Simulation summary

| Crystal | Symmetry | Case | Functional | Remark | Result | measured |
|---|---|---|---|---|---|---|
| tetragonal Sr2Li2SSeF2 | P4mm, no. 99 | - | GGA-PBEsol | - | compression modulus 52 GPa | - |
| Hf2N2Se | Immm | - | r²SCAN | without LO-TO splitting | ω_max(Γ) 684 cm⁻¹ | - |
| orthorhombic Ga3AlPAs3 | Pmm2, no. 25 | under biaxial strain of +0.5% in the (001) plane | GFN1-xTB (tight binding) | - | cell volume per atom 23 Å3/atom | - |
| monoclinic Sc2SiGeO7 | Cm, no. 8 | under biaxial strain of -2.25% in the (001) plane | AK13 | - | computed lowest direct bandgap 5.261 eV | - |
| orthorhombic MoIrSi | Imma, no. 74 | same cell size and shape as MoIrAl | HISS | - | near-Fermi-level density of states (DOS, window half-width ≈ 0.2 eV) 0.419 states/eV per atom | - |
| monoclinic barium bismuthate | C2/m, no. 12 | under biaxial strain of -1% in the (001) plane | r²SCAN | - | lattice parameter a 10.54 Å; unit-cell edge length b 6.090 Å; unit cell dimension c 6.224 Å; D_calc 7.986 g/cc; nearest-neighbor distance averaged over all atoms 2.255 Å; shortest center-to-vertex distance in the O coordination polyhedron 2.119 Å | BaBiO3 (monoclinic distorted perovskite, C2/m): a = 6.182, b = 6.136, c = 8.663 Å (ceramic, 300 K, X-ray powder diffraction, on the paper's own axes); unstrained BaBiO3 (orthorhombic): density 7.88 g/cm³ |
| CuInTe2 | R3m | - | MACE-MPA-0 (machine-learned potential) | - | cell volume per atom 31 Å3/atom | CuInTe2 (I-42d): volume 29.33 Å³/atom (diffraction) |
| monoclinic Cs3KAu2P2 | Pm, no. 6 | same cell size and shape as Cs3KAg2P2 | DSH+SOC | - | computed lowest direct bandgap 1.742 eV | - |
| HfPdZn2 | F-43m | - | MACE-MPA-0 (machine-learned potential) | - | ΔHf -0.4 eV per atom | - |
| Cu2CdSiO4 | C2/m | - | r²SCAN | - | average nearest-neighbor distance at the 6-coordinate Cd site 2.280 Å | - |
| Au2AgZn | P4/mmm | at 12 GPa | PET-OMAD-S (machine-learned potential) | - | cell volume per atom 15 Å3/atom | - |
| monoclinic scandium(III) sulfide (Sc2S3) | C2/m, no. 12 | - | GGA-PBEsol | - | cell volume per atom 20 Å3/atom | - |